Computed values

| Formula | Space group | System | experiment | Theory | Remark | Result |
|---|---|---|---|---|---|---|
| sodium nitrate (NaNO3) | No. 155 | Si dopant on a N site (SiN), on 1 of 9 sublattice sites | - | PBE+D3 | - | net spin moment of the cell 0.962 μB; largest spin moment on one atom 0.193 μB |
| Sc4GaN5 (110) | No. 12 | 5.9 Å thick layer | - | PET-OMat-S (machine-learned potential) | - | surface energy 2.32 J/m2 |
| W4Mo3 | No. 139 | - | - | r²SCAN+SOC | - | theoretical band gap 0.00 eV |
| CrFeBr6 | No. 146 | free-standing 2D crystal, 2-layer slab | - | rev-vdW-DF2 | not the ground state | largest spin moment on one atom 3.740 μB |
| aluminum arsenide (AlAs) | - | (110) surface slab, ca. 12 Å thick, outermost arsenic exchanged for antimony | - | PBE0@PBE | - | theoretical smallest direct gap 2.204 eV |
| cesium tin(IV) iodide (Cs2SnI6) | No. 225 | - | volume 43.67 Å³/atom (293 K, diffraction) | PBE | - | volume 48.5 Å³/atom |
| In2SeS | No. 160 | free-standing 2D crystal, 2-layer slab | - | HSE06@PBE | doubtful | ionization energy 6.46 eV |
| HfSeTe | - | free-standing 2D crystal | - | PBEsol | - | work function 4.82 eV |
| Mo6C5 | No. 12 | - | - | MACE-MPA-0 (machine-learned potential) | - | formation energy -0.03 eV/atom |
| Ti2SnSiO8 | No. 119 | - | - | SevenNet-0+D3(BJ) (machine-learned potential) | - | volume 10.9 Å³/atom |
| CuPt-ordered GaAlAs2 | R3m | (11-20) surface, 4.0 Å film | - | PBE | doubtful: it includes the strain energy of another functional's geometry | surface energy 0.54 J/m2 |
| manganese sulfide (MnS) | No. 166 | N dopant on a S site (NS), on 1 of 14 sublattice sites | - | PBEsol | doubtful | net spin moment of the cell 0.001 μB; largest spin moment on one atom 3.539 μB |
| InAlN2 | P3m1 | - | Al0.5In0.5N (alloy, wurtzite, P63mc): optical gap 2.56 eV (film, sputtered on sapphire, degenerate n-type 10^20-10^21 cm-3, Burstein-Moss shifted) | HSE06@PBE | - | theoretical smallest direct gap 2.059 eV |
| GeC3 (100) | No. 44 | 4.2 Å thick layer | - | PET-OMat-S (machine-learned potential) | - | surface energy 0.99 J/m2 |
| lead tetrafluoride (PbF4) | No. 139 | neutral F vacancy defect (VF) (1-fold site), supercell of 25 atoms, under lead-rich conditions | - | PBE+D3(BJ) | - | formation energy -0.56 eV |
| GeBi2Te4 | No. 160 | free-standing 2D crystal, 2-layer slab | - | LDA | - | cleavage energy 0.37 J/m2 |
| MgZnBr4 | No. 10 | free-standing 2D crystal, 2-layer slab | - | PBE+D4 | doubtful | mean electron effective mass 0.35 m_e |
| TiGaO3 | No. 161 | - | - | PBEsol | - | density 5.403 g/cm³; mean distance to the nearest neighbour 1.942 Å; lattice constant a 5.090 Å; lattice constant c 13.61 Å; mean distance from Ga to its 6 nearest neighbours 2.038 Å |
| TaMoCo6 | No. 187 | - | - | PBE | - | density of states within about 0.4 eV of the Fermi level 0.955 states/eV per atom |
| alpha-cesium chloride (110) | - | 23.0 Å thick layer | - | PBE+D3(BJ) | doubtful: it includes the strain energy of another functional's geometry | surface energy 0.25 J/m2 |
| copper (Cu) | - | - | - | PBE | - | density of states within about 0.2 eV of the Fermi level 0.293 states/eV per atom; mean Fermi velocity 11.25 10⁵ m/s |
| TaWS4 | No. 187 | P dopant on a S site (PS) (next to 3 Ta), doped with 25% phosphorus and biaxially strained by +1% in the (0001) plane | - | PBE+D3(BJ) | doubtful: the average over energy may be far from the value at the Fermi level itself, and can even change the other way | density of states within about 0.4 eV of the Fermi level 0.411 states/eV per atom |
| In2PSb | R3m | - | - | PW91 | - | volume 31.7 Å³/atom |
| Cu2CdSiSe4 | No. 82 | Bi dopant on a Cd site (BiCd), on 1 of 4 sublattice sites | - | PBEsol | - | lattice constant a 5.646 Å; lattice constant c 11.38 Å; mean distance from the doped site to its 4 nearest neighbours 2.818 Å; change in volume per atom 2.500 % |
| Hf2TiS6 | No. 12 | free-standing 2D crystal, 1-layer | - | r²SCAN+D3(BJ) | - | mean distance to the nearest neighbour 2.476 Å; height between the outermost atoms 2.917 Å; lattice constant a 3.563 Å; lattice constant b 18.48 Å |
| In2GaP3 | P3m1 | (11-20) surface, 4.1 Å film | - | GLLB-SC | - | theoretical smallest direct gap 3.183 eV |
| Sn3Si5C4Ge4 | No. 156 | neutral C vacancy defect (VC) (site 1 of 4), supercell of 48 atoms | - | optB88-vdW | - | density of states within about 0.4 eV of the Fermi level 0.231 states/eV per atom |
| Cd2ZnS3 (100) | No. 5 | 18.0 Å thick layer | - | r²SCAN+D4 | doubtful: it includes the strain energy of another functional's geometry | surface energy 0.58 J/m2 |
| Au3Zn | No. 187 | - | - | TPSS | - | density of states within about 0.4 eV of the Fermi level 0.302 states/eV per atom |
| α-sodium aluminate | No. 166 | - | a = 2.868, c = 15.88 Å (α-NaFeO2 type, high-pressure form, synthesised at 110 kbar and 900 C), density 3.61 g/cm³ (α-NaFeO2 type, high-pressure form, synthesised at 110 kbar and 900 C) | PBEsol | - | lattice constant a 2.873 Å; lattice constant c 15.90 Å; density 3.591 g/cm³; mean distance to the nearest neighbour 2.039 Å; mean distance from Na to its 6 nearest neighbours 2.336 Å |
| Ta2NbGe6 | No. 21 | - | - | PBEsol | - | mean distance from Nb to its 10 nearest neighbours 2.777 Å |
| Al8As3PSb4 | R3m | - | - | MACE-MPA-0 (machine-learned potential) | - | bulk modulus 63 GPa |